First-principles data

cubic AlAs by PBEsol (remark: without LO-TO splitting) => highest-frequency Γ mode without LO–TO splitting 353 cm⁻¹; vs lab value: highest zone-centre phonon 363 cm⁻¹ (zinc blende, Raman)
CuS (P63mc), +2.4% biaxial strain in the (0001) plane, other dimensions held by PET-OMat-S (machine-learned potential) (remark: without LO-TO splitting) => highest-frequency Γ mode without LO–TO splitting 289 cm⁻¹; vs lab value: CuS (P63/mmc): highest zone-centre phonon 475 cm⁻¹ (film, Raman spectroscopy)
Na3Mg2BiO6 (C2/m) by MACE-MPA-0 (machine-learned potential) (remark: without LO-TO splitting) => highest-frequency Γ mode without LO–TO splitting 549 cm⁻¹
AuF (I4/mmm) by r2SCAN+rVV10 (remark: without LO-TO splitting) => highest-frequency Γ mode without LO–TO splitting 227 cm⁻¹